Simulation summary

Crystal & Space group & Method & Result & lab value \\
\hline
InCuSe (indium copper selenide) & Pma2 & rVV10 & density 5.753 g/cm³; mean distance to the nearest neighbour 2.506 Å; lattice constant a 7.590 Å; lattice constant b 4.099 Å; lattice constant c 9.548 Å; mean distance from the Se site to its first shell of neighbours 2.377 Å & - \\
half-Heusler MnPdSb & F-43m & PBEsol & density 8.195 g/cm³; mean distance to the nearest neighbour 2.651 Å; lattice constant a 6.122 Å; mean distance from the Pd site to its 8 nearest neighbours 2.651 Å & a = 6.231 Å (diffraction) \\